First-principles data

InGa2N3 [C222] by PBEsol => energy relative to the I-4m2 order 1.316 meV/atom
SnZn₃S₄ [P4/mmm] by LAK (remark: doubtful: it includes the strain energy of another functional's geometry) => energy of formation -0.54 eV per atom
WSnO₄ [Pnna], -2.4% (010) biaxial strain by PBEsol => hole mass (harmonic mean over directions) 0.857 m_e, energy relative to the unstrained cell 10.13 meV/atom, mean in-plane stress, positive in tension -4.945 GPa
Cu₃Au₂Ag₃Sn₄ [P2/m] by r²SCAN+rVV10 => density of states within about 0.4 eV of the Fermi level 0.340 states/eV per atom
InGaZnO4 [R3m] by PBE+D3 (remark: doubtful) => hole mass (harmonic mean over directions) 1.022 m_e
Ti3Ta3Ru4Cu2 [P-3m1], +1.2% biaxial strain in the (0001) plane by PET-OMAD-S (machine-learned potential) => energy relative to the unstrained cell 4.045 meV/atom, mean in-plane stress, positive in tension 3.648 GPa
B2 FeCo [Pm3̄m] by PBEsol => volume 11.1 Å³ per atom [expt.: volume 11.66 Å³/atom (diffraction)]
CsCaI₂Br [Pmmm], -2% (001) biaxial strain by PBEsol => energy relative to the unstrained cell 4.319 meV/atom, mean in-plane stress, positive in tension -0.852 GPa
Cs₂RbFeO₃ [P2₁3] by PBE+U => lattice constant a 9.178 Å
Pd₅GaAs [P4/mmm], [110] axis strained uniaxially by +0.5% by PBEsol => lattice constant a 3.941 Å, lattice constant c 6.822 Å, density 10.61 g/cm³, mean distance to the nearest neighbour 2.555 Å, shortest distance from Ga to its first shell of neighbours 2.738 Å, longest distance from Ga to its first shell of neighbours 2.795 Å [expt.: unstrained Pd5GaAs (tetragonal, P4/mmm): a = 3.949, c = 6.876 Å]
Fe₂Co₂Au₃ [I4mm], keeping the Fe₂Co₂Ni₃ lattice by LDA => density of states within about 0.2 eV of the Fermi level 1.051 states/eV per atom, spin polarisation near the Fermi level -14.59 %, largest spin moment on one atom 2.193 μB
Pt₂P [Fm3̄m] by PET-OMat-S (machine-learned potential) (remark: without LO-TO splitting) => top optical phonon 204 cm⁻¹
greenockite (cadmium sulfide), +2% biaxial strain in (101̄0), no Poisson relaxation by HSE06@PBE => computed smallest direct gap 1.966 eV [expt.: unstrained CdS (hexagonal, P63mc): band gap 2.53 eV]
Ca2LaRuO6 [R-3] by PBE (remark: doubtful) => hole mass (harmonic mean over directions) 2.767 m_e
Ba₄AuVO₆ [Cmcm] by r²SCAN => net moment 0.17 μB per atom
Hg₂ZnTe₃ [C2], [001] axis strained by +1%, remaining dimensions unchanged by PBE0@PBE => computed band gap 1.43 eV
vacancy-ordered double perovskite cesium hexachloroplatinate, [111] axis strained uniaxially by +0.5% by LDA => mean electron mass 0.79 electron masses
ZnSe [Fm-3m] by r²SCAN+rVV10 (remark: doubtful: it includes the strain energy of another functional's geometry) => energy relative to the zinc blende structure 289.4 meV/atom
SnCdSSe [Pm] by LDA => lowest optical phonon at the zone centre (negative if imaginary) 16.63 cm⁻¹
BaNiTl₄ [Pmma] by PBE => volume 28.2 Å³ per atom
PdAgSn₈ [C222] by PBE => energy of formation -0.10 eV per atom
LuTaO4 [P-4m2] by PBE (remark: doubtful) => mean electron mass 0.69 electron masses
TiMn₂ [P6₃/mmc], -1.2% (0001) biaxial strain by PBEsol => density of states within about 0.4 eV of the Fermi level 1.316 states/eV per atom, largest spin moment on one atom 0.005 μB
WMoS₂Se₂ [R3m] by PBE+D3(BJ) => computed smallest direct gap 1.490 eV [expt.: WMoS2Se2 (alloy, P63/mmc): optical gap 1.74 eV (nanostructure, UV-Vis absorbance)]